With DFT-PBEsol, we obtain for the point defect W_Mo in TiMoCoAl (space group F-43m) (1 out of 8) a substitutional energy of 0.23 eV. With SOGGA, we obtain for a neutral Sb-on-P antisite (next to 4 In) in In4GaP3Sb2 (space group I-4m2) (30-atom cell, from the pure elements) (remark: doubtful: it includes the strain energy of another functional's geometry) a defect formation enthalpy ΔHf of 0.13 eV. Calculations on a neutral S-on-Ag antisite in AgFeS2 (space group I-42d) (40-atom cell) with r2SCAN+rVV10 yield a calculated largest energy gap near the Fermi level of 0.209 eV and a calculated occupied-unoccupied gap of 0.208 eV. Experimentally, AgFeS2 (I-42d) has a band gap of 0.88 eV (nanostructure, optical measurements on nanowire ensembles). With DFT-PBEsol, we obtain for the point defect S_Sb in Ga5AlAs5Sb (space group Cm) (1 out of 4) (remark: doubtful) a substitutional energy of -0.68 eV. Calculations on the (11-20) surface of FrRhF6 (space group R-3) (12.0 Å film) with DFT-PBEsol yield a DOS near EF (about ±0.2 eV) of 0.966 states/eV per atom, a spin polarization P close to the Fermi level of -100 % and a max. atomic spin moment ms of 1.042 μ_B. With BEEF-vdW, we obtain for TaCo2B4 (space group Immm) (remark: doubtful: it includes the strain energy of another functional's geometry) a ΔHf of -0.50 eV atom⁻¹. Calculations on HgIn2PbCl4 (space group C2/m) with DFT-PBEsol (remark: doubtful: it relaxed to a cell whose proportions differ from the given one's by over 8%) yield a hole effective mass mh* harmonically averaged over directions of 0.528 m_0, an isotropic shear modulus μ (Hill approximation) of 8.16 GPa, an isotropic Young's modulus in the Voigt–Reuss–Hill (VRH) scheme of 21.63 GPa, a Poisson's ratio (Voigt–Reuss–Hill average) of 0.325 and a polycrystalline P-wave velocity of 2.347 km/s. With MACE-MPA-0 (machine-learned potential), we obtain for a neutral N vacancy (site 1 of 3) in Ta4WC2N3 (space group P3m1) (40-atom cell, from the pure elements) a defect formation enthalpy ΔHf of 3.13 eV. With DFT (r2SCAN), we obtain for the (110) surface of V3Al (space group P4/mmm) (4.3 Å film) an average distance from each atom to its closest neighbor of 2.470 Å, a slab thickness between the outermost nuclei of 3.226 Å and a separation of the closest pair of atoms of 2.387 Å. With WC, we obtain for Mg3Tl4Al2 (space group C2/m) a DOS near EF (about ±0.4 eV) of 0.400 states/eV per atom. Calculations on the (010) facet of ordered Hf0.5Ti0.5Ni (space group P21/m) (9.9-Å-thick slab) with DFT (r2SCAN) yield a vacuum work function of 4.13 eV. Calculations on the (10-10) facet of calcium-intercalated graphite (CaC6) (6.2-Å-thick slab) with hybrid DFT (HSE06) (remark: doubtful) yield a vacuum work function of 3.29 eV. With DFT (LDA), we obtain for a sheet of ZnMoF6 (space group C2/m) (number of layers: 1) a vacuum work function of 6.18 eV. With BEEF-vdW, we obtain for a neutral Sn vacancy in AgSn2 (space group I4/mmm) (27-atom cell, Ag-rich) (remark: doubtful: it includes the strain energy of another functional's geometry) a defect formation enthalpy ΔHf of 0.27 eV. Calculations on the (100) surface of LaIr2Ge2 (space group P4/nmm) (6.4 Å film) with hybrid DFT (HSE06) yield a calculated band gap Eg of 0.00 eV. When bulk LaIr2Ge2 (P4/nmm) is measured, the band gap is 0 eV (a metal, no gap). Calculations on MoRh3Zn2 (space group P4/mmm) with DFT (r2SCAN) yield a cell parameter a of 2.846 Å, a unit-cell parameter c of 10.16 Å, a calculated density of 10.81 g/cc, an average distance from each atom to its closest neighbor of 2.610 Å and a separation of the closest pair of atoms of 2.575 Å. Calculations on the (100) facet of Ti6RhCu (space group I4/mmm) (6.4-Å-thick slab) with DFT-PBEsol yield a DOS near EF (about ±0.2 eV) of 1.542 states/eV per atom. With AM05, we obtain for the (001) facet of ZnVO3 (space group Pnma) (5.0-Å-thick slab) a magnetic moment of 0.20 μ_B/atom. Calculations on the point defect Pb_In in Pd7In (space group Fm-3m) (1 out of 4) with r2SCAN+SOC yield a substitutional energy of 0.83 eV. Calculations on the (110) facet of chromium diarsenide (space group C2/m) (8.8-Å-thick slab) with DFT-PBEsol (remark: doubtful) yield a DOS near EF (about ±0.2 eV) of 0.892 states/eV per atom. Calculations on the (11-20) facet of BiGaTeO6 (space group P312) (7.8-Å-thick slab) with HSEsol+SOC (remark: doubtful: it includes the strain energy of another functional's geometry) yield an E_surf of 1.15 J/m^2. Calculations on a (100) film of BaGaAlTe4 (approximately 8 Å thick, indexed in the ordered unit cell, with S on the outermost Te sites) with TASK yield a calculated band gap Eg of 3.31 eV. Calculations on the point defect Rh_Pd in L12 FePd3 (1 out of 24) with DFT (LDA) (remark: doubtful) yield a total spin moment ms of the cell of 33.05 μ_B. Calculations on the point defect Bi_Sn in Sn2WMo2S10 (space group P1) (1 out of 4) with PET-OMat-S (machine-learned potential) (remark: doubtful: it includes the strain energy of another functional's geometry) yield a substitutional energy of 0.27 eV. Calculations on the (110) facet of Sc3Ir2Zn (space group P4/mmm) (4.5-Å-thick slab) with hybrid DFT (HSE06) (remark: doubtful: it includes the strain energy of another functional's geometry) yield an E_surf of 1.56 J/m^2. Calculations on YGaI2Cl2 (space group P-1) with r2SCAN+rVV10 yield an average volume per atom of 35.0 Å³ per atom. With DFT-PBEsol, we obtain for the neutral point defect V_P in RbCd4P2As (space group R-3m) (32-atom host supercell) (remark: doubtful) a total spin moment ms of the cell of 0.332 μ_B and a max. atomic spin moment ms of 0.013 μ_B. Calculations on a (11-20) film of ordered Mg0.25Zn0.75Te (thickness: approx. 11 Å) with optB88-vdW yield an E_vac − E_VBM of 5.50 eV. Calculations on the (100) facet of Rh2ZnIn2 (space group P4/mbm) (6.5-Å-thick slab) with DFT-PBEsol yield an E_surf of 1.86 J/m^2. With hybrid DFT (HSE06), we obtain for CoPt4Pd (space group P4/mmm) a calculated band gap Eg of 0.00 eV. Calculations on Zr5Te6 (space group P-3m1) with DFT (r2SCAN) yield a cell parameter a of 11.82 Å and a unit-cell parameter c of 7.144 Å. Calculations on FeRh2Ge (space group I4/mmm) with DFT (LDA) (remark: doubtful: it includes the strain energy of another functional's geometry) yield a ΔHf of -0.28 eV atom⁻¹.